DFT results

According to r2SCAN, La₂SeS₂ (Pnma) has a formation energy per atom of -2.5 eV/atom. According to HSE06, KScS₂O₈ (P-3m1) has a formation energy per atom of -2.1 eV/atom. According to r²SCAN+rVV10, Cu2ZnSiTe4 (I-4) has a formation energy per atom of -0.2 eV/atom. According to r²SCAN+rVV10, the barium zinc sulfide Ba₂ZnS₃ (Pnma) has a formation energy per atom of -2.0 eV/atom. At the r²SCAN+rVV10 level, the tantalum tungsten rhenium sulfide Ta₈W₃Re₅S₂ (P4mm) shows a formation energy per atom of -0.5 eV/atom. At the HSE06 level, Ca(OH)2 (C2/c) shows a formation energy per atom of -1.9 eV/atom. Experimentally, Ca(OH)2 (P-3m1) has a formation enthalpy of -986.1 kJ/mol (298.15 K, assessed experimental reference value). At the r2SCAN level, the thulium manganese gallium germanide TmMn₆GaGe₅ (I-4m2) shows a formation energy per atom of -0.2 eV/atom. At the r²SCAN+rVV10 level, KPb2Br5 (I4/mcm) shows a formation energy per atom of -1.3 eV/atom. At the r²SCAN+rVV10 level, the rubidium copper manganese telluride RbCuMnTe₂ (I-4m2) shows a formation energy per atom of -0.7 eV/atom. According to r2SCAN, 3R β-copper thiocyanate (R3m) has a formation energy per atom of 0.1 eV/atom. At the r²SCAN+rVV10 level, TlTiF4 (C2/c) shows a formation energy per atom of -3.1 eV/atom. According to r²SCAN+rVV10, the barium tungsten oxide Ba₃W₂O₉ (R-3c) has a formation energy per atom of -3.0 eV/atom. According to PBE, the tantalum palladium hydride Ta₃PdH₃ (P4/mmm) has a formation energy per atom of -0.2 eV/atom. At the r2SCAN level, NbVO4 (Cmmm) shows a formation energy per atom of -2.8 eV/atom. According to HSE06+D3, lutetium oxychloride (P4/nmm) has a formation energy per atom of -3.3 eV/atom. In the lab, LuOCl (phase not stated) shows a formation enthalpy of -227 kcal/mol (298 K). At the r²SCAN+U level, Mn₂O₄H (Pmc2₁) shows a formation energy per atom of -1.7 eV/atom.